{"compound": "Er3BeCrS7", "space_group": "P63", "method": "r2SCAN meta-GGA", "pressure shift rate of the highest-frequency vibrational mode [cm-1/GPa]": 10.6, "γi of the highest-frequency mode": 1.11, "lowest Grüneisen parameter among modes from 50 cm-1 upward": -1.0, "K [GPa]": 57}
{"compound": "moganite (silica)", "space_group": "C2/c, No. 15", "method": "r2SCAN meta-GGA", "pressure shift rate of the highest-frequency vibrational mode [cm-1/GPa]": -1.5, "γi of the highest-frequency mode": -0.03, "lowest Grüneisen parameter among modes from 50 cm-1 upward": -0.37, "K [GPa]": 25, "measured": "SiO2 (rutile-type (stishovite), P42/mnm): bulk modulus 302 GPa (ultrasonic interferometry)"}
{"compound": "Ag₂ZnSiTe₄", "space_group": "I4̄, No. 82", "method": "r²SCAN+rVV10", "pressure shift rate of the highest-frequency vibrational mode [cm-1/GPa]": 6.9, "γi of the highest-frequency mode": 1.03, "lowest Grüneisen parameter among modes from 50 cm-1 upward": -0.2, "K [GPa]": 50}
{"compound": "CeAgGe", "space_group": "P6₃mc, No. 186", "method": "r2SCAN meta-GGA", "pressure shift rate of the highest-frequency vibrational mode [cm-1/GPa]": 3.7, "γi of the highest-frequency mode": 1.36, "lowest Grüneisen parameter among modes from 50 cm-1 upward": 1.1, "K [GPa]": 69}
{"compound": "Bi₂Ta₃S₆", "space_group": "P6₃/mcm, No. 193", "method": "r2SCAN meta-GGA", "pressure shift rate of the highest-frequency vibrational mode [cm-1/GPa]": 5.4, "γi of the highest-frequency mode": 1.02, "lowest Grüneisen parameter among modes from 50 cm-1 upward": 0.15, "K [GPa]": 76}
{"compound": "ditungsten nitride", "space_group": "P6₃/mmc, No. 194", "method": "r2SCAN meta-GGA", "pressure shift rate of the highest-frequency vibrational mode [cm-1/GPa]": 3.3, "γi of the highest-frequency mode": 2.12, "lowest Grüneisen parameter among modes from 50 cm-1 upward": 1.44, "K [GPa]": 373}
{"compound": "Bi2CuO4", "space_group": "P4/ncc", "method": "r2SCAN meta-GGA", "pressure shift rate of the highest-frequency vibrational mode [cm-1/GPa]": 2.5, "γi of the highest-frequency mode": 0.26, "lowest Grüneisen parameter among modes from 50 cm-1 upward": -0.18, "K [GPa]": 62}
{"compound": "La3Cu3Bi4", "space_group": "I-43d", "method": "r²SCAN+rVV10", "pressure shift rate of the highest-frequency vibrational mode [cm-1/GPa]": 4.6, "γi of the highest-frequency mode": 2.00, "lowest Grüneisen parameter among modes from 50 cm-1 upward": 1.1, "K [GPa]": 70}